Simulation summary

Measurements on LaSeF (P4/nmm) find a band gap of 2.3 eV (powder, diffuse reflectance). lanthanum fluoride selenide (LaSeF) in P-6m2 was studied in B3PW91, where its calculated bandgap energy equals 2.6 eV.
Within optB88-vdW, HfZrTiTeS5 in P1 is found to have a calculated bandgap energy of 0.3 eV.
MgAg2GeS4 in P-42m (on the lattice of MgAg2SnS4) was studied in AM05, where its calculated bandgap energy equals 0.4 eV.
Within rVV10, Sn2TiSe6 in R-3 is found to have a calculated bandgap energy of 0.0 eV.
When MgSe (zincblende, F-43m) is measured, the band gap is 4.0 eV. Within TASK, rock-salt magnesium selenide is found to have a calculated bandgap energy of 4.1 eV.
Within DFT (LDA), RuLiF6 in R-3 is found to have a calculated bandgap energy of 0.8 eV.
GaTlSSe in C2/m (+3% uniaxial strain along [100], other dimensions held) was studied in DD-r2SCANH, where its calculated bandgap energy equals 1.1 eV.
Measurements on unstrained SrAg2SiS4 (tetragonal Ag2BaGeS4 type, I-42m) find a band gap of 2.08 eV (powder, diffuse reflectance). Within r2SCAN+D3(BJ), SrAg2SiS4 in I222 (on the lattice of BaAg2SiS4) is found to have a calculated bandgap energy of 1.3 eV.
Within HSE12s+SOC, Ru2LaAsP in I4mm is found to have a calculated bandgap energy of 0.0 eV.
Ti4C2AsP in P-6m2 (on the lattice of Ti4C2SbP) was studied in HISS, where its calculated bandgap energy equals 0.0 eV.
Within DFT-HSE06, Fe2RuOsP8 in C2/m (+2% uniaxial strain along [001], other dimensions held) is found to have a calculated bandgap energy of 1.3 eV.
Ti3S4Se2 in P3m1 (on the lattice of Hf3S4Se2) was studied in evGW0@r2SCAN, where its calculated bandgap energy equals 1.2 eV.
Cu3Ni2 in C2/m was studied in DFT-HSE06, where its calculated bandgap energy equals 0.0 eV.
TlBa2KI6 in R3 was studied in DFT-HSE06, where its calculated bandgap energy equals 4.7 eV.
SnPb2MgTe2S2 in P2/m was studied in DFT-HSE06, where its calculated bandgap energy equals 0.2 eV.
AgSnGaF6 in P3 was studied in ωB97X, where its calculated bandgap energy equals 9.9 eV.
Sc6Mg2NO in Fm-3m was studied in DFT-HSE06, where its calculated bandgap energy equals 0.0 eV.
Within CAM-B3LYP, 3R-cuprous aluminate (+2% uniaxial strain along [0001]) is found to have a calculated bandgap energy of 6.7 eV.
Experimentally, AuAl (phase not stated) has a band gap of 0 eV (metallic, no gap). AuAl in P-6m2 (3 + 3 superlattice) was studied in DFT-HSE06, where its calculated bandgap energy equals 0.0 eV.
AlAuHf in P63/mmc (on the lattice of NbAuAl) was studied in HSE12, where its calculated bandgap energy equals 0.0 eV.
InYGe2O7 in C2 was studied in DD-RSH-CAM+SOC, where its calculated bandgap energy equals 6.6 eV.
SnYCsCl6 in P312 (-2.25% biaxial strain in the (0001) plane) was studied in DD-RSH-CAM, where its calculated bandgap energy equals 6.5 eV.
LiBaGaBi2 in I-4m2 (on the lattice of LiBaAlBi2) was studied in DFT-r2SCAN, where its calculated bandgap energy equals 0.0 eV.
Within HSE03, Ga3In2P3As2 in R3m (+1.5% biaxial strain in the (11-20) plane, other dimensions held) is found to have a calculated bandgap energy of 0.5 eV.